Within PBE, Pd3GaBiS2 [R-3m] (+1.5% biaxial strain in the (10-10) plane) is found to have a calculated bandgap of 0.00 eV.

Within PW91, AgCuBr2 [P3m1] (+1.5% biaxial strain in the (0001) plane) is found to have a calculated bandgap of 0.40 eV.

GaInSeTe [P-3m1] was studied in r2SCAN+rVV10, where its calculated bandgap equals 0.36 eV.

Within HSE06@PBE, NbO$_{5}$Ta [I4mm] is found to have a calculated bandgap of 3.17 eV.

Within LDA, Te$_{2}$Zr [Cmc2$_{1}$] is found to have a calculated bandgap of 0.00 eV.

In experiments on unstrained GaSe (R3m), the band gap is 2.0 eV. Within HSE06@PBE, gamma-GaSe [R3m] (-1.5% biaxial strain in the (0001) plane) is found to have a calculated bandgap of 1.77 eV.

TiRuO4 [P21/c] (at 10 GPa) was studied in PBEsol, where its calculated bandgap equals 0.00 eV.

GeSc$_{2}$Te$_{4}$ [I-4m2] was studied in rev-vdW-DF2 (remark: doubtful: the gap is so narrow that the bands may be crossed or inverted), where its calculated bandgap equals 0.12 eV.

Within HSE06, a 2D slab of BrClNi is found to have a calculated bandgap of 3.39 eV.

Experimentally, unstrained CsPbBr1.5Cl1.5 (alloy, Pnma) has a band gap of 2.72 eV. Br$_{3}$Cl$_{3}$Cs$_{2}$Pb$_{2}$ [P-4m2] (+2% biaxial strain in the (001) plane) was studied in PBEsol, where its calculated bandgap equals 1.68 eV.

Measurements on Al0.5In0.5N (alloy, wurtzite, P63mc) find an optical gap of 2.56 eV (film, sputtered on sapphire, degenerate n-type 10^20-10^21 cm-3, Burstein-Moss shifted). InAlN2 [P3m1] (+3% uniaxial strain along [0001]) was studied in PBE+D3(BJ), where its calculated bandgap equals 0.38 eV.

Within PBE0@PBE, GaInS$_{2}$ [P-6m2] (on the lattice of InGaSe2) is found to have a calculated bandgap of 1.87 eV.

Within PBE+D3(BJ), N$_{2}$OSi$_{2}$ [Cmc2$_{1}$] (+1.5% biaxial strain in the (010) plane) is found to have a calculated bandgap of 5.70 eV.

AlGa$_{2}$LuO$_{6}$ [R3] (R3 order with 54% unlike pairs) was studied in PBE+D3, where its calculated bandgap equals 3.17 eV.

Ga$_{2}$N$_{5}$Sc$_{3}$ [C2/m] (-2.25% biaxial strain in the (001) plane, other dimensions held) was studied in WC, where its calculated bandgap equals 1.01 eV.

Within HSE06@PBE, GeO$_{12}$Si$_{2}$Sn$_{3}$ [P2] is found to have a calculated bandgap of 3.67 eV.